Calculated properties

alpha-B6O by HSE06 hybrid DFT => calculated energy gap 2.8 eV
tetragonal Ag2CdI4 (#121) by HSEsol => calculated energy gap 2.8 eV
LiAlSiI3Br5 (#198) by HSE06 hybrid DFT => calculated energy gap 4.0 eV
RbC2O2 (#12) by HSE06 hybrid DFT => calculated energy gap 4.2 eV
LiBaPO4 (P63) by HSE06 hybrid DFT => calculated energy gap 6.5 eV
NaLu2AuO4 (#166) by HSE06 hybrid DFT => calculated energy gap 3.5 eV
NaAg2TaS4 (I-42m) by HSE06 hybrid DFT => calculated energy gap 2.1 eV
Mn5VO8 (#2) by r2SCAN+U => calculated energy gap 0.7 eV
Sr2MnWO6 (#14) by DFT (PBE) => calculated energy gap 0.9 eV
LiLu5Ti2O12 (#2) by r2SCANh => calculated energy gap 4.9 eV
In2Te4O11 (#15), no spin by r2SCAN meta-GGA => calculated energy gap 3.5 eV
LiLa2TaO6 (#12) by an optimally tuned hybrid with spin-orbit coupling => calculated energy gap 6.1 eV
Cs2P4O11 (#5) by DD-r2SCANH with spin-orbit coupling => calculated energy gap 9.9 eV
MgV2Rh5Pd4 (#25) by r2SCAN meta-GGA => calculated energy gap 0.0 eV
Li5ON (P63/mmc) by HSE06 hybrid DFT => calculated energy gap 3.7 eV
ZrTe3 (#11) by DFT (PBE) => calculated energy gap 0.0 eV [measured: band gap 0 eV (monoclinic, a metal, no gap)]
Li3N (#221) by r2SCAN meta-GGA => calculated energy gap 1.2 eV [measured: Li3N (P6/mmm): band gap 2.2 eV (300 K)]
K(NH3)BH4 (R3m) by DFT (PBE) => calculated energy gap 5.3 eV
SrCaP2Se6 (#7) by HSEsol => calculated energy gap 3.2 eV
Ti2Ir6B (#225) by r2SCAN meta-GGA => calculated energy gap 0.0 eV
Na2NiF4 (I4/mmm) by r2SCAN+rVV10 => calculated energy gap 3.5 eV
BaCuScS3 (#63) by HSE06 hybrid DFT => calculated energy gap 1.8 eV [measured: optical gap 2.06 eV (at an unstated temperature, by diffuse reflectance, on a powder)]
Zr3RuIr2Sn3 (#119) by r2SCAN meta-GGA => calculated energy gap 0.0 eV
BaBOF3 (#9), start: r²SCAN by GW (G0W0 from r2SCAN) => calculated energy gap 11.1 eV